First-principles data

[r2SCAN] SiGe7 in P-43m, +1% biaxial strain in the (110) plane (remark: without LO-TO splitting): highest-frequency Γ mode without LO–TO splitting = 384 cm^-1
[vdW-DF-C09] ordered Si0.5Sn0.5 in Pmma, -3.6% equibiaxial strain in (100) (remark: without LO-TO splitting): highest-frequency Γ mode without LO–TO splitting = 409 cm^-1
[vdW-DF-cx] fluorite MgF2 in Fm-3m (remark: without LO-TO splitting): highest-frequency Γ mode without LO–TO splitting = 395 cm^-1; vs lab value: MgF2 (P42/mnm): highest zone-centre phonon 515 cm⁻¹ (polarized Raman scattering at room temperature)
[PBE] Ag2KPS4 in I-42m, in the KAg2SbS4 lattice (remark: without LO-TO splitting): highest-frequency Γ mode without LO–TO splitting = 460 cm^-1
[LDA] TiSSe, 2D sheet (remark: without LO-TO splitting): highest-frequency Γ mode without LO–TO splitting = 378 cm^-1
[SevenNet-l3i5 (machine-learned potential)] In8CdPt in C222 (remark: without LO-TO splitting): highest-frequency Γ mode without LO–TO splitting = 128 cm^-1
[MACE-MPA-0 (machine-learned potential)] Zr2Nb3N5 in R-3m (remark: without LO-TO splitting): highest-frequency Γ mode without LO–TO splitting = 470 cm^-1
[PBE] hafnon (hafnium silicate) (remark: without LO-TO splitting): highest-frequency Γ mode without LO–TO splitting = 979 cm^-1; vs lab value: highest zone-centre phonon 1022 cm⁻¹ (powder, Raman spectroscopy)
[PBE] Ga2NSb in R3m (remark: without LO-TO splitting): highest-frequency Γ mode without LO–TO splitting = 515 cm^-1
[GFN1-xTB (tight binding)] MoNbS2Se2 in P3m1 (remark: without LO-TO splitting): highest-frequency Γ mode without LO–TO splitting = 363 cm^-1
[PBE] α-lithium aluminum oxide in R-3m, +2.4% [1-100] uniaxial strain (remark: without LO-TO splitting): highest-frequency Γ mode without LO–TO splitting = 693 cm^-1
[PET-OMat-S (machine-learned potential)] FeAgP in P-62m (remark: without LO-TO splitting): highest-frequency Γ mode without LO–TO splitting = 306 cm^-1
[PET-MAD-S 1.6 (machine-learned potential)] SeMoO6 in P4/mmm (remark: without LO-TO splitting): highest-frequency Γ mode without LO–TO splitting = 802 cm^-1
[LDA] aluminum nitride in P-6m2 (remark: doubtful: it relaxed to a cell whose proportions differ from the given one's by over 8%; without LO-TO splitting): highest-frequency Γ mode without LO–TO splitting = 860 cm^-1; vs lab value: AlN (F-43m): highest zone-centre phonon 646 cm⁻¹ (film, infrared spectroscopic ellipsometry)
[PBE] HAlO2 in Pmn21, at 10 GPa (remark: without LO-TO splitting): highest-frequency Γ mode without LO–TO splitting = 2099 cm^-1; vs lab value: HAlO2 (boehmite, orthorhombic, Cmc21) at ambient pressure: highest zone-centre phonon 3290 cm⁻¹ (powder, 300 K, FTIR)
[SevenNet-0 (machine-learned potential)] Fe2HfBaSi2 in P4mm (remark: without LO-TO splitting): highest-frequency Γ mode without LO–TO splitting = 400 cm^-1